Computed values

Experimentally, CuMnO2 (C2/m) has a volume of 11.38 Å³/atom (diffraction).
Q: What does r²SCAN+U give for CuMnO<sub>2</sub> (space group No. 15)?
A: The volume is 11.4 Å³/atom.

Q: What does r²SCAN give for SrEuPt2P2 (space group No. 164)?
A: The volume is 21.3 Å³/atom.

Q: What does r²SCAN give for LiO<sub>6</sub>OsW (space group No. 113)?
A: The volume is 10.8 Å³/atom.

Experiment gives Mn3Si (Fm-3m) a volume of 11.67 Å³/atom (diffraction).
Task: estimate the r²SCAN result for trimanganese silicide (Mn<sub>3</sub>Si) (space group No. 223) (ISPIN = 1).
Answer: volume 10.6 Å³/atom

Experimentally, BiBO3 (P21/c) has a volume of 13.07 Å³/atom (diffraction).
Task: estimate the r²SCAN result for bismuth orthoborate (BiBO<sub>3</sub>) (space group No. 9).
Answer: volume 12.9 Å³/atom

Q: What does HSE06 give for BaSrPb (space group Pnma)?
A: The volume is 42.6 Å³/atom.

Task: estimate the r²SCAN result for NaPd3GeP (space group Imm2).
Answer: volume 16.9 Å³/atom

Q: What does r²SCAN give for Hf9Ir3AlSi (space group P63/mmc)?
A: The volume is 19.0 Å³/atom.

Measurements on CdSe (P63mc) find a volume of 28.05 Å³/atom (diffraction).
Q: What does HSEsol give for CdSe (space group Fm-3m)?
A: The volume is 22.1 Å³/atom.

Task: estimate the r²SCAN result for Cs2CaBr4 (space group I4/mmm).
Answer: volume 41.6 Å³/atom

Q: What does r²SCAN+U give for AuF<sub>6</sub>K<sub>2</sub>Mo (space group No. 164)?
A: The volume is 18.9 Å³/atom.

Q: What does r²SCAN give for Ni<sub>3</sub>PdTi<sub>4</sub> (space group No. 38)?
A: The volume is 13.9 Å³/atom.

In experiments on LiMnO2 (Pmmn), the volume is 9.23 Å³/atom (diffraction).
Task: estimate the r²SCAN+U+rVV10 result for lithium manganese dioxide (LiMnO<sub>2</sub>) (space group No. 4).
Answer: volume 9.3 Å³/atom

Task: estimate the HSE06 result for KLaNbO<sub>5</sub>Rb (space group No. 129).
Answer: volume 17.4 Å³/atom

Task: estimate the r²SCAN result for CoZn<sub>2</sub>Zr<sub>3</sub> (space group No. 123) (ISPIN = 1).
Answer: volume 17.5 Å³/atom

Q: What does r²SCAN give for Cs<sub>2</sub>NSe<sub>6</sub> (space group No. 2)?
A: The volume is 36.5 Å³/atom.

Task: estimate the PBE result for Mn<sub>3</sub>Re (space group No. 223) (ISPIN = 1).
Answer: volume 12.0 Å³/atom

Task: estimate the r²SCAN result for CaLi<sub>3</sub>Mg<sub>2</sub>N<sub>3</sub> (space group No. 194).
Answer: volume 11.0 Å³/atom

Q: What does r²SCANh give for NaNbO<sub>6</sub>Sc<sub>2</sub> (space group No. 146)?
A: The volume is 11.8 Å³/atom.

Q: What does r²SCAN give for Ag<sub>2</sub>Cs<sub>2</sub>F<sub>9</sub> (space group No. 121)?
A: The volume is 19.4 Å³/atom.

Q: What does HSE06 give for CoCsO<sub>2</sub> (space group No. 122)?
A: The volume is 18.0 Å³/atom.

Q: What does r²SCAN give for CsPt<sub>4</sub>Si<sub>4</sub> (space group No. 87)?
A: The volume is 19.2 Å³/atom.

Task: estimate the r²SCAN result for NaBe13 (space group Fm-3c).
Answer: volume 9.5 Å³/atom

When BRh3Sc (Pm-3m) is measured, the volume is 13.56 Å³/atom (diffraction).
Task: estimate the r²SCAN result for BRh<sub>3</sub>Sc (space group No. 107) (ISPIN = 1).
Answer: volume 13.7 Å³/atom